DFT results

In2Al3AsBi4 (#160) by HISS => calculated energy gap 0.00 eV
MoMn2Ga (#225) by BEEF-vdW (remark: doubtful) => total magnetic moment per atom 1.21 Bohr magnetons per atom
aluminium niobate (AlNbO4) (#63) by hybrid DFT (HSE06) => calculated energy gap 5.32 eV
In2AlGaSe4 (P1) by PET-OMAD-S (machine-learned potential) => volume 25.8 Å³ per atom
Ga2BiSb (#115), P-4m2-type order, 67% pairs of dissimilar atoms by DFT (r2SCAN) => configurational energy relative to the ordered P-4m2 structure containing 17% unlike pairs 1.462 meV atom⁻¹
Nb15V (#65), +6.75% shear deformation between [001] and [100] by DFT (r2SCAN) (remark: doubtful) => total energy per atom referenced to zero strain 4.872 meV atom⁻¹
ordered Sr0.5Ca0.5RuO3 (#123) by DFT (r2SCAN) => total magnetic moment per atom 0.42 Bohr magnetons per atom
Ti4AuAsO2 (#187) by MACE-MPA-0 (machine-learned potential) (remark: doubtful: it relaxed to a cell whose proportions differ from the given one's by over 8%) => elastic stiffness coefficient c44 68.18 GPa, ν (Hill average) 0.374, polycrystalline longitudinal sound velocity 5.240 km s⁻¹, aggregate shear-wave velocity VS 2.347 km s⁻¹, Debye temperature from elastic constants 334.2 K
ordered Ti1.5Zr0.5InC (#164) by DFT (PBEsol) => volume 15.5 Å³ per atom
Sr2NiAg (#194) by DFT (r2SCAN) => volume 32.9 Å³ per atom
CrSBr (Pmmn), on the lattice of CrSCl by DFT (LDA) => total magnetic moment per atom 1.00 Bohr magnetons per atom; vs observed: unstrained CrSBr (orthorhombic layered van der Waals, Pmmn): saturation moment per atom = 0.9167 μB (single crystal, in a saturating field, magnetization)
Cs2SCl2Br4 (I4/mmm) by DFT (r2SCAN) (remark: doubtful) => hole effective mass (harmonic mean over directions) 1.108 m₀
AuAg (#11) by HISS => density of states N(E) averaged over approximately EF ± 0.2 eV 0.252 states/eV per atom, Fermi-surface average of vF 13.11 10⁵ m/s
NaNbWO6 (#113), +1% equibiaxial strain in (001), other strain components zero by GLLB-SC (remark: doubtful) => electron band mass 2.43 m₀
Ca4AuCu3 (Pmm2) by PET-OMat-S (machine-learned potential) => volume 24.3 Å³ per atom
FePSe (#14), -1.5% strain applied along the [001] axis by SevenNet-0 (machine-learned potential) => total energy per atom referenced to zero strain 1.350 meV atom⁻¹, uniaxial tensile stress (negative in compression) -1.908 GPa
In2ZnSiO4 (#12) by DFT (r2SCAN) => calculated energy gap 0.00 eV
Hf5Ta (#189) by RPA@r²SCAN => ΔHf 0.09 eV atom⁻¹
AlB2-type TaB2 (P6/mmm) by PET-OMat-S (machine-learned potential) => bulk elastic modulus 292 GPa; vs observed: bulk modulus = 336.3 GPa (AlB2-type hexagonal, powder, equation of state from high-pressure X-ray diffraction)
Ta2V (#139) by MS-PBEl => density of states N(E) averaged over approximately EF ± 0.2 eV 1.508 states/eV per atom, Fermi-surface average of vF 4.069 10⁵ m/s
MoRu5 (#65) by RPA@r²SCAN => ΔHf 0.07 eV atom⁻¹
rhenium triboride (ReB3) (#166) by TM => density of states N(E) averaged over approximately EF ± 0.2 eV 0.321 states/eV per atom
Hg2CaGe (#225) by hybrid DFT (HSE06) (remark: without LO-TO splitting) => highest-frequency Γ mode without LO–TO splitting 162 1/cm
HP1-silicon disulfide (#14), -3.6% strain applied along the [001] axis by GLLB-SC => hole effective mass (harmonic mean over directions) 1.559 m₀
Pb5Hf3Ti2O15 (R3m), at 15 GPa by hybrid DFT (HSE06) => unit-cell edge length a 5.580 Å, unit cell dimension c 34.41 Å, crystal density 10.24 g/cm³, average distance from each atom to its closest neighbor 2.045 Å, shortest Pb nearest-neighbour distance 2.465 Å, longest Pb bond length in the first coordination shell 2.540 Å
InLaAu2Zn2 (#12) by hybrid DFT (HSE06) => calculated energy gap 0.00 eV
Ni2Al3 (#139) by MACE-MPA-0 (machine-learned potential) => volume 12.7 Å³ per atom
C6H12N2Te4Sn (#15) by hybrid DFT (HSE06) => calculated minimum direct band gap 2.206 eV, hole effective mass (harmonic mean over directions) 0.906 m₀
CoFe2Si (#225) by MACE-MPA-0 (machine-learned potential) => Voigt–Reuss–Hill shear modulus 58.49 GPa, Young's modulus E in the Hill approximation 159.0 GPa, elastic stiffness coefficient c11 210.4 GPa, elastic stiffness coefficient c12 178.0 GPa, elastic stiffness coefficient c44 127.4 GPa, ν (Hill average) 0.360
O3-type sodium cobalt oxide by GLLB-SC => electron band mass 1.41 m₀
MnV2Te4 (#8) by BEEF-vdW => total magnetic moment per atom 0.48 Bohr magnetons per atom
Sn3CdS4 (#221), -1.6% (001) biaxial strain by DFT (r2SCAN) => crystal density 5.433 g/cm³, average distance from each atom to its closest neighbor 2.815 Å, shortest Sn nearest-neighbour distance 2.815 Å, longest Sn bond length in the first coordination shell 2.877 Å, out-of-plane strain normal to (001) 0.567 %